Computed values

When unstrained GeO2 (P42/mnm) is measured, the volume is 9.26 Å³/atom (diffraction). GeO<sub>2</sub> (C222<sub>1</sub>) ((001) in-plane biaxial strain of +2%) was studied in DFT (PBEsol), where its volume equals 16.9 Å³ per atom. Al<sub>2</sub>NP (R3m) was studied in PBE+D3, where its shear modulus (Hill average) equals 57.67 GPa, its Young's modulus (Hill average) equals 147.7 GPa, its elastic constant C11 equals 185.0 GPa, its elastic constant C12 equals 69.63 GPa, its elastic constant C13 equals 56.64 GPa and its elastic constant C33 equals 284.2 GPa.